- monoclinic lanthanum bismuth titanium oxide (LaBi3Ti3O12) (Pc): DD-RSH-CAM with spin-orbit coupling calculated band-gap energy 4.3 eV
- orthorhombic intermetallic PuCu5Al7 (Imm2): r2SCAN, from the Fermi surface average plasma frequency 3.19 eV
- Ba4CaTi5O15 (P4/mmm): r2SCAN+U magnetization M 0.0 Bohr magnetons per atom
- rhombohedral ordered KBr0.2Cl0.8 (R-3m): r²SCAN magnetization M 0.0 Bohr magnetons per atom
- orthorhombic zinc indium aluminum oxide (ZnInAlO4) (Cmcm), Sb_Zn defect: a hydrogen-like model (on r2SCAN's band mass) (remark: a hydrogen-like estimate) donor ionisation energy E_C − E_D calculated with HSE06 0.03 eV
- orthorhombic intermetallic Ba3Ag4Bi4 (Immm): r2SCAN+rVV10 magnetization M 0.0 Bohr magnetons per atom
- tetragonal intermetallic MgAu2 (I4/mmm), (1 1 2) surface: r²SCAN vacuum work function 4.2 eV
- tetragonal terbium zirconium antimonide (TbZrSb) (I4/mmm): GGA-PBEsol crystal density 8.42 g/cm^3, energy relative to competing phases -51 meV per atom, Fermi-level density of states 0.88 per eV per atom
- cubic nickel gallium silicide (Ni6GaSi) (Fm-3m): r²SCAN volume per atom 11 A^3/atom
- TlY4In3(AsO4)8 (I-42m): B3LYP calculated band-gap energy 4.0 eV
- rhombohedral hafnium zirconium vanadium oxide (HfZr7V16O56) (R-3): r²SCAN ΔH_f -2.9 eV atom⁻¹
- orthorhombic niobium nickel boride (NbNiB3) (Cmcm), (1 7 0) surface, NSP calculation: GGA-PBEsol surface energy 2.2 J/m2
- Na3Fe5O9 (C2/c): HSE calculated E_g (direct) 3.66 eV, crystal density 3.81 g/cm^3, energy relative to competing phases 7 meV per atom
- monoclinic Mg15ZnSn16As16P16 (C2): HSEsol calculated band-gap energy 1.7 eV
- tetragonal Sm3Si6N11 (P4bm), (1 1 0) surface: r²SCAN surface energy 2.4 J/m2
- hexagonal intermetallic ThZn2 (P6/mmm), (0001) surface: r2SCAN+rVV10 surface energy 1.6 J/m2
- chalcopyrite MgGeSb2, vanadium replacing germanium: the study of a defect (r2SCAN+rVV10, against HSE06's band edges) defect formation energy (DFE) with E_F at the center of the band gap, under defect-favoring growth conditions 1.28 eV
- Ag4SiO4 (P42/n): an optimally tuned hybrid (PBE-based, with a spin-orbit correction) calculated E_g,dir − E_g,fund (OT hybrid functional) 0.57 eV
- double perovskite Ba2MgWO6 (Fm-3m), (110) surface: r²SCAN surface energy 1.2 J/m2
- spinel ZnGa2O4 (Fd-3m): GGA-PBEsol elastic shear modulus 82 GPa, tensile modulus 215 GPa; vs experiment: Young's modulus = 227 GPa (polycrystal)
- orthorhombic intermetallic Tb2Tl (Pmmn): r²SCAN (remark: 4f moments left out; the magnetic order is undecided) maximum local moment m_max 0.31 μ_B, μ_0M 0.12 T, magnitude of the spin polarization at the Fermi level 49 %, energetic preference for ferromagnetism over the lowest-lying alternative ordering 2 meV per magnetic atom
- tetragonal intermetallic MnGa2 (P4/mmm): r²SCAN ΔH_f -0.2 eV atom⁻¹
- orthorhombic intermetallic CrRh5 (Cmmm): r²SCAN B_0 241 GPa
- monoclinic palladium aluminum phosphide (Pd48AlP15) (Cm): r²SCAN crystal density 9.91 g/cm^3, energy relative to competing phases 4 meV per atom, atomization energy per atom 4.44 eV atom⁻¹, Fermi-level density of states 0.32 per eV per atom
- tetragonal intermetallic Hf2Al (I4/mcm): r2SCAN+rVV10 magnetization M 0.0 Bohr magnetons per atom
- BaSm2CoO5 (Immm): r2SCAN+U B_0 136 GPa
- monoclinic N2SeS2O2 (C2/c), (1 1 1) surface: r2SCAN+rVV10 surface energy 0.1 J/m2
- triclinic Ag16Hg7PdGe8S32 (P1): r2SCANh (remark: the magnetic order is undecided) maximum local moment m_max 0.87 μ_B, μ_0M 0.02 T
- rhombohedral bismuth mercury oxide (BiHgO3) (R-3c): HSE06 with spin-orbit coupling HSE06 band gap reduction due to spin-orbit coupling 0.00 eV
- triclinic yttrium mercury zirconium nitride (Y7HgZr8N16) (P-1): GGA-PBEsol B_0 212 GPa
- tetragonal copper gallium aluminum selenide (Cu2GaAlSe4) (I-4): r²SCAN calculated E_g (direct) 0.98 eV
- tetragonal cadmium zinc tin arsenide (CdZn7Sn8As16) (I-4): HSEsol calculated band-gap energy 0.7 eV